LDA run on tetragonal SnSiGe2 (P-4m2), uniaxial [100] strain of -1% (remark: without LO-TO splitting) finished: maximum zone-center phonon frequency (no LO-TO splitting) = 372 cm-1
LAK run on orthorhombic cesium barium bromide (CsBaBr3) (Pnma) finished: calculated smallest direct gap = 4.899 eV
LDA run on orthorhombic Nb3Mo3NiAl intermetallic (Pmm2) finished: DOS within ~0.2 eV of E_F = 1.185 states/eV per atom
vdW-DF-cx+U run on Gd2Au2GaP (P-6m2), at 8 GPa finished: net magnetic moment μ = 2.42 Bohr magnetons per atom
GGA-PBEsol run on tetragonal erbium niobium oxide (ErNbO4) (I-4m2), biaxial ε_∥ = +1.5%, (001) plane finished: ε_⊥ (normal to the (001) plane) = -1.812 %
PBE+U run on Na2LiCrO3 (P42/mnm) finished: maximum site-projected spin moment = 2.880 Bohr magnetons
GGA-PBE run on tetragonal hafnium zirconium oxide (HfZr3O8) (P-4m2), uniaxial [001] strain of +2.4% finished: volume = 11.7 Å3/atom
GGA-PBEsol run on orthorhombic titanium vanadium niobium sulfide (TiV2NbS8) (Cmm2) finished: E_f = -0.96 eV atom⁻¹
GGA-PBE run on trigonal cesium platinum carbide (Cs2PtC2) (P-3m1), uniaxial [0001] strain of +1.5% (remark: doubtful) finished: hole effective mass m_h* harmonically averaged over directions = 0.450 mₑ
LDA run on orthorhombic thallium lead iodide (TlPbI3) (Cmcm) finished: calculated E_g = 1.97 eV; vs observed: band gap 2.25 eV (single crystal)
GW (G0W0@PBE) run on trigonal ZrSnS3Se (P3m1), P = 3 GPa finished: calculated smallest direct gap = 1.978 eV
GGA-PBE run on LaAlO3 (Imma) (remark: doubtful: the cell is unstable against strain in DFT) finished: G_Hill = 106.7 GPa, VRH Young's modulus = 267.4 GPa, Poisson's ratio (Voigt–Reuss–Hill average) = 0.253, polycrystalline longitudinal elastic wave velocity v_l = 7.118 km s⁻¹, speed of sound (shear waves, polycrystal) = 4.091 km s⁻¹, Debye temperature derived from elastic moduli = 605.7 K